molybdenum in Im-3m was studied in DFT-PBE, where its bulk modulus B equals 259 GPa. In experiments on Mo (Im-3m), the bulk modulus is 272.5 GPa (bcc). MnFePt in P3m1 was studied in SevenNet-0 (machine-learned potential), where its bulk modulus B equals 251 GPa. metallic silver in Fm-3m was studied in DFT-PBE, where its bulk modulus B equals 91 GPa. In experiments on it, the bulk modulus is 102 GPa. CoAg2Cu in P2/m was studied in EAM (force field), where its bulk modulus B equals 135 GPa. aluminium nitride in Fm-3m was studied in PET-MAD-S 1.6 (machine-learned potential), where its bulk modulus B equals 230 GPa. Experimentally, it has a bulk modulus of 295 GPa (powder, diamond anvil cell equation of state). Within DFT-PBE, cobalt metal in Fm-3m is found to have a bulk modulus B of 211 GPa. In the lab, it shows a bulk modulus of 187 GPa (fcc). Within rev-vdW-DF2, LiPd2Sn in Fm-3m is found to have a bulk modulus B of 116 GPa. SnZrO3 in Pm-3m was studied in DFT-PBEsol, where its bulk modulus B equals 170 GPa. RbLi2Sb in Fm-3m was studied in DFT-PBEsol, where its bulk modulus B equals 26 GPa. Co2Pt5IrSi8 in Cm was studied in MACE-MPA-0 (machine-learned potential), where its bulk modulus B equals 198 GPa. Within PET-MAD-S 1.6 (machine-learned potential), TiTaSi2 in Pmmm is found to have a bulk modulus B of 147 GPa. magnesium germanium nitride in R-3m was studied in WC, where its bulk modulus B equals 183 GPa. Within Vashishta (force field), wurtzite indium monophosphide is found to have a bulk modulus B of 68 GPa. In experiments on InP (zincblende, F-43m), the bulk modulus is 71.1 GPa (single crystal, 300 K, from measured elastic constants, ultrasonic wave velocities). Within PET-OMat-S (machine-learned potential), K2Hg3Sn2S8 in C2 is found to have a bulk modulus B of 14 GPa. Within DFT-PBEsol, InAlO3 in R-3c is found to have a bulk modulus B of 197 GPa. Within SCAN, elemental iron in Fm-3m (remark: doubtful) is found to have a bulk modulus B of 345 GPa. Experimentally, Fe (Im-3m) has a bulk modulus of 160 GPa (approximate). InGa3Al2N6 in Cm was studied in PET-OMat-S (machine-learned potential), where its bulk modulus B equals 164 GPa. Within MACE-MPA-0+D3(BJ) (machine-learned potential), Li3PSeS3 in Amm2 is found to have a bulk modulus B of 35 GPa. Within DFT-PBEsol, InGa2P3 in P3m1 is found to have a bulk modulus B of 77 GPa. Within DFT-PBEsol, GaBNP in P3m1 is found to have a bulk modulus B of 167 GPa. Within DFT-r2SCAN, Y3AlN4 in Pm is found to have a bulk modulus B of 129 GPa. CoPt2Ni in R-3m was studied in EAM (force field), where its bulk modulus B equals 222 GPa. MgO in Fm-3m was studied in PET-OMAD-S (machine-learned potential), where its bulk modulus B equals 163 GPa. Experiment gives it a bulk modulus of 162.8 GPa (periclase, 298 K, adiabatic, Voigt-Reuss-Hill average). Within optB88-vdW, BiSbSTe2 in R3m is found to have a bulk modulus B of 30 GPa. Within AM05, rock salt hafnium(III) nitride in Fm-3m is found to have a bulk modulus B of 293 GPa. Experiment gives it a bulk modulus of 260 GPa. InLiO in P4/mmm was studied in SevenNet-0 (machine-learned potential), where its bulk modulus B equals 61 GPa. CdO in F-43m was studied in PET-OMat-S (machine-learned potential), where its bulk modulus B equals 92 GPa. As measured, CdO (Fm-3m) has a bulk modulus of 147 GPa (powder, high-pressure X-ray diffraction). Within r2SCAN+D3(BJ), dibarium silicide in Fm-3m is found to have a bulk modulus B of 23 GPa. Al2AsBi in P3m1 was studied in DFT-r2SCAN, where its bulk modulus B equals 56 GPa. zinc blende SnGe was studied in DFT-PBE, where its bulk modulus B equals 46 GPa. Cu3In in Pm-3m (on the lattice of Cu3Ge) was studied in DFT-PBE, where its bulk modulus B equals 186 GPa. TaNbC2 in P4/mmm was studied in DFT-PBE, where its bulk modulus B equals 314 GPa.